{"formula": "tetragonal Sc4AgIn3", "sg": "P4/mmm, no. 123", "xc": "r²SCAN", "volume [Å³/atom]": 22}
{"formula": "cubic Pr12Ni6In", "sg": "Im-3, no. 204", "xc": "r²SCAN", "volume [Å³/atom]": 27}
{"formula": "triclinic Cd7Zn8SnTe12Se4", "sg": "P1, no. 1", "xc": "HSEsol", "volume [Å³/atom]": 30}
{"formula": "Ti6In2O", "sg": "C2/m", "xc": "r²SCAN", "volume [Å³/atom]": 16}
{"formula": "monoclinic W7MoSi16O48", "sg": "C2, no. 5", "xc": "r²SCAN+U", "volume [Å³/atom]": 12}
{"formula": "monoclinic TaTeCl9", "sg": "C2/c, no. 15", "xc": "r²SCAN+rVV10", "volume [Å³/atom]": 28}
{"formula": "CaTi5O11", "sg": "Pnma", "xc": "r²SCAN", "volume [Å³/atom]": 12}
{"formula": "rhombohedral Y2N", "sg": "R-3m, no. 166", "xc": "r²SCAN+rVV10", "volume [Å³/atom]": 21}
{"formula": "orthorhombic ZnInON", "sg": "Pca21, no. 29", "xc": "r²SCAN", "volume [Å³/atom]": 14}
{"formula": "tetragonal Ti2Mo", "sg": "I4/mmm, no. 139", "xc": "OFR2", "volume [Å³/atom]": 16}
{"formula": "trigonal vanadium hemicarbide", "sg": "P-3m1, no. 164", "xc": "r²SCAN", "volume [Å³/atom]": 11, "lab value": "V2C (Pbcn): volume 10.99 Å³/atom (diffraction)"}
{"formula": "orthorhombic CrCu48Sn15", "sg": "Fmm2, no. 42", "case": "nonmagnetic calculation", "xc": "r²SCAN", "volume [Å³/atom]": 14}
{"formula": "rhombohedral MgTa48W16", "sg": "R3m, no. 160", "case": "nonmagnetic calculation", "xc": "r²SCAN", "volume [Å³/atom]": 17}
{"formula": "tetragonal CaRh2B2C", "sg": "I4/mmm, no. 139", "xc": "r²SCAN", "volume [Å³/atom]": 12}
{"formula": "tetragonal Mg4Cu", "sg": "I4/m, no. 87", "xc": "r²SCAN", "volume [Å³/atom]": 19}
{"formula": "monoclinic Sm2C2Te", "sg": "C2/c, no. 15", "xc": "r²SCAN", "volume [Å³/atom]": 22}